First-principles data

* cubic GaN, at 3 GPa: TASK computed E_gap 2.84 eV [observed: GaN (zincblende, F-43m) at ambient pressure: band gap 3.28 eV (0 K)]
* Al2In3Ga3N8 in P3m1, #156: TASK computed E_gap 1.09 eV
* Sc3BiSeTe5 in Cm, #8, +1% (100) biaxial strain: vdW-DF2 computed E_gap 0.87 eV
* 2H-ZnS: DD-r2SCANH computed E_gap 3.91 eV [observed: band gap 3.91 eV (2H, 2 K, gap at Gamma)]
* CdZnS2 in P-4m2, #115, at 0.5 GPa: PBE0 computed E_gap 3.15 eV
* AlB4N5 in I-4m2, #119, uniaxial [110] strain of +2%: GGA-PBEsol computed E_gap 3.01 eV
* NbS2 in R-3m, #166: optB86b-vdW computed E_gap 0.00 eV [observed: NbS2 (P63/mmc): band gap 0 eV (a metal, no gap)]
* Cd2SSe in I-42d, #122: HSE06 computed E_gap 1.77 eV
* CaAl2Te4 in Cccm, #66: GGA-PBEsol computed E_gap 1.28 eV
* Na2AuAs in Cmcm, #63: HSE06 computed E_gap 0.80 eV
* GaBrI2 in P-1, #2: LDA computed E_gap 1.52 eV
* Pd2Tl3 in P-3m1, #164: HSE06 computed E_gap 0.00 eV
* CsCuO2 in Cmcm, #63: DD-r2SCANH computed E_gap 4.31 eV
* RhAsSe in Pca21: DD-RSH-CAM+SOC computed E_gap 1.27 eV
* Cu2ZnY2Se5 in Cm, #8: r2SCANh (remark: doubtful: it relaxed to a cell whose proportions differ from the given one's by over 8%) computed E_gap 1.78 eV
* Cs2Sn2Br5I in Amm2, #38: EV93 computed E_gap 1.12 eV [observed: Cs2Sn2Br5I (alloy, Pm-3m): band gap 1.71 eV (diffuse reflectance)]
* Mg3ZnO4 in P3m1, #156: HSE06 computed E_gap 3.74 eV
* PdIn in P63/mmc, #194: GGA-PBEsol computed E_gap 0.00 eV [observed: PdIn (B2, Pm-3m): band gap 0 eV (a metal, no gap)]
* SrAgGa2Sn in Imm2, #44: HSE06 computed E_gap 0.00 eV
* TiMo2Ga9 in Fmmm, #69: WC computed E_gap 0.00 eV
* YScIn2N4 in I-4m2, #119, +3% (001) biaxial strain: r²SCAN computed E_gap 1.61 eV
* HfTaWMo in Pmmm, on the lattice of TiTaWMo: HSEsol computed E_gap 0.00 eV
* Co2AgAl in P3m1, #156: r²SCAN computed E_gap 0.00 eV
* Nb3Ag2 in Fmmm: HISS computed E_gap 0.00 eV
* MgZrNi2 in Fm-3m, +1.5% shear strain between [001] and [110]: EV93 computed E_gap 0.00 eV
* wurtzite-stannite Cu2CdSiSe4: DD-PBE0 computed E_gap 1.31 eV
* CdTa3B8 in P6/mmm, #191: r2SCAN+SOC computed E_gap 0.00 eV
* Mg3Zn2Se5 in R-3m, #166: DD-r2SCANH computed E_gap 1.81 eV
* Ir5Al4Ge in P4/mmm, #123: HSE06 computed E_gap 0.00 eV
* GaAl3Sb4 in P-4m2, #115: GW (G₀W₀@HSE06) computed E_gap 1.67 eV
* RhPd2Sn in P4/mmm, #123: HSEsol computed E_gap 0.00 eV
* CdCN2 in R-3m, #166: DD-r2SCANH computed E_gap 4.36 eV